First-principles data

Formula  Symmetry  Case  Theory  Remark  Result  measured
Ag2AlBiS4  Pmn21  -  DFT-r2SCAN  -  lattice constant a 8.930 Å; lattice constant b 6.715 Å; lattice constant c 6.368 Å  -
In4Pt2Rh  C2/m  -  r²SCAN+rVV10  -  density of states within about 0.4 eV of the Fermi level 0.455 states/eV per atom  -
Bi3SbGe2O10  P1  -  DFT-PBEsol  -  volume 14 Å³/atom  -
B2Ce2Pt5Rh  I4/mmm  -  SevenNet-0 (machine-learned potential)  -  formation energy -0.7 eV/atom  -
As2BaSrZn  Cmc21  substitutional gallium on the zinc site, 1 in 6  DFT-PBEsol  -  calculated widest gap near the Fermi level 0.357 eV; calculated gap between filled and empty levels 0.000 eV  -
CaRb2S2Se2Zn2  Cm  -  SevenNet-0 (machine-learned potential)  -  volume 28 Å³/atom  -
In8Sn3  C2/m  (1 1 0) face, 13.0 Å film  DFT-PBEsol  -  surface energy 0.5 J/m2  -
RbAg3Se2  C2/m  neutral Ag-on-Rb antisite, 36-atom cell, from the pure elements  DFT-PBEsol  -  formation energy 2.9 eV  -
ordered W0.5Mo0.5Se2  R3m  neutral molybdenum vacancy defect, 24-atom cell  GFN1-xTB (tight binding)  doubtful: it relaxed to a cell whose proportions differ from the given one's by over 8%  calculated widest gap near the Fermi level 0.233 eV; calculated gap between filled and empty levels 0.000 eV  W0.5Mo0.5Se2 (monolayer, P63/mmc): optical gap 1.57 eV (monolayer, 300 K, photoluminescence)
Ti2V11  R-3m  -  DFT-HSE06  -  density of states within about 0.4 eV of the Fermi level 0.842 states/eV per atom  -
PtTa8  I4/mmm  (1 0 0) face, 9.6 Å film  DFT-r2SCAN  -  density of states within about 0.2 eV of the Fermi level 1.040 states/eV per atom  -
As4Ca3Zn2  C2/m  -  DFT-PBEsol  -  volume 21 Å³/atom  -